Calculations on VAl (space group #187) with DFT-PBEsol (remark: without LO-TO splitting) yield a maximum zone-center phonon frequency (no LO-TO splitting) of 367 1/cm.

When CuBr (F-43m) is measured, the highest zone-centre phonon is 135 cm⁻¹ (77 K, inelastic neutron scattering). Calculations on zinc-blende CuBr with DFT-r2SCAN (remark: without LO-TO splitting) yield a maximum zone-center phonon frequency (no LO-TO splitting) of 136 1/cm.

As measured, LiCl (Fm-3m) has a highest zone-centre phonon of 201 cm⁻¹ (film, far-infrared transmission). Calculations on rock-salt LiCl (space group #225) (+2% strain along [111], no Poisson relaxation) with DFT-PBE (remark: without LO-TO splitting) yield a maximum zone-center phonon frequency (no LO-TO splitting) of 165 1/cm.

Calculations on Fe2PtNi (space group Cmmm) with SevenNet-0 (machine-learned potential) (remark: without LO-TO splitting) yield a maximum zone-center phonon frequency (no LO-TO splitting) of 223 1/cm.

Calculations on ordered Mo0.75W0.25Si2 (space group #71) with MACE-MPA-0 (machine-learned potential) (remark: without LO-TO splitting) yield a maximum zone-center phonon frequency (no LO-TO splitting) of 394 1/cm.

With Stillinger-Weber (force field), we obtain for ordered Cd0.5Zn0.5Te0.875Se0.125 (space group #156) (remark: without LO-TO splitting) a maximum zone-center phonon frequency (no LO-TO splitting) of 286 1/cm.

Calculations on Mg14AgSb (space group P-6m2) with SevenNet-l3i5 (machine-learned potential) (remark: without LO-TO splitting) yield a maximum zone-center phonon frequency (no LO-TO splitting) of 220 1/cm.

Calculations on ThZn2 (space group #191) with DFT-r2SCAN (remark: without LO-TO splitting) yield a maximum zone-center phonon frequency (no LO-TO splitting) of 191 1/cm.

Experimentally, ZnGeN2 (Pna21) has a highest zone-centre phonon of 785.9 cm⁻¹ (single crystal, polarized micro-Raman). Calculations on ZnGeN2 (space group #160) with PET-OMAD-S+D3(BJ) (machine-learned potential) (remark: without LO-TO splitting) yield a maximum zone-center phonon frequency (no LO-TO splitting) of 779 1/cm.

Calculations on hexagonal Na3Sb (space group #194) (under biaxial strain of +2.4% in the (11-20) plane) with revPBE (remark: without LO-TO splitting) yield a maximum zone-center phonon frequency (no LO-TO splitting) of 183 1/cm.

Calculations on fluorite-type CoSi2 (space group Fm-3m) (+4.5% shear strain between [001] and [110]) with GFN1-xTB (tight binding) (remark: without LO-TO splitting) yield a maximum zone-center phonon frequency (no LO-TO splitting) of 344 1/cm.

Calculations on a sheet of CdF2 with DFT-PBEsol (remark: without LO-TO splitting) yield a maximum zone-center phonon frequency (no LO-TO splitting) of 329 1/cm.

Calculations on GeTeO4 (space group #65) with DFT-PBEsol (remark: without LO-TO splitting) yield a maximum zone-center phonon frequency (no LO-TO splitting) of 684 1/cm.

With MACE-MPA-0 (machine-learned potential), we obtain for ordered Ge0.75Si0.25 (space group #186) (remark: without LO-TO splitting) a maximum zone-center phonon frequency (no LO-TO splitting) of 343 1/cm.

Calculations on AsTe (space group #225) ((001) in-plane biaxial strain of +1%, no out-of-plane cell relaxation) with DFT-PBEsol (remark: without LO-TO splitting) yield a maximum zone-center phonon frequency (no LO-TO splitting) of 146 1/cm.

Calculations on GaB4N5 (space group #160) with PET-MAD-S 1.6 (machine-learned potential) (remark: without LO-TO splitting) yield a maximum zone-center phonon frequency (no LO-TO splitting) of 1247 1/cm.

With DFT-PBEsol, we obtain for ordered Ga0.5Sc0.5N (space group #156) (remark: without LO-TO splitting) a maximum zone-center phonon frequency (no LO-TO splitting) of 617 1/cm.

Calculations on ordered Hf0.5Ti0.5NbO4 (space group #35) with MACE-MPA-0 (machine-learned potential) (remark: without LO-TO splitting) yield a maximum zone-center phonon frequency (no LO-TO splitting) of 608 1/cm.

Calculations on Pt2AgZn (space group Pmmm) (+1% biaxial strain in the (100) plane) with PET-MAD-S 1.6 (machine-learned potential) (remark: without LO-TO splitting) yield a maximum zone-center phonon frequency (no LO-TO splitting) of 185 1/cm.

Calculations on Pb3ZrTi2O9 (space group P4mm) with SevenNet-l3i5 (machine-learned potential) (remark: doubtful: it relaxed to a cell whose proportions differ from the given one's by over 8%; without LO-TO splitting) yield a maximum zone-center phonon frequency (no LO-TO splitting) of 895 1/cm.

With DFT-PBE, we obtain for VZn2Al (space group #123) (under biaxial strain of -1% in the (100) plane) (remark: without LO-TO splitting) a maximum zone-center phonon frequency (no LO-TO splitting) of 335 1/cm.

Calculations on Mg4TiSnO8 (space group #216) (using the Mg4SnSiO8 cell parameters) with DFT-PBEsol (remark: without LO-TO splitting) yield a maximum zone-center phonon frequency (no LO-TO splitting) of 776 1/cm.

Calculations on NiAl (space group R-3m) (+0.8% biaxial strain in the (0001) plane) with EAM (force field) (remark: without LO-TO splitting) yield a maximum zone-center phonon frequency (no LO-TO splitting) of 370 1/cm.

With DFT (LDA), we obtain for hcp Ru (space group P63/mmc) (remark: without LO-TO splitting) a maximum zone-center phonon frequency (no LO-TO splitting) of 277 1/cm.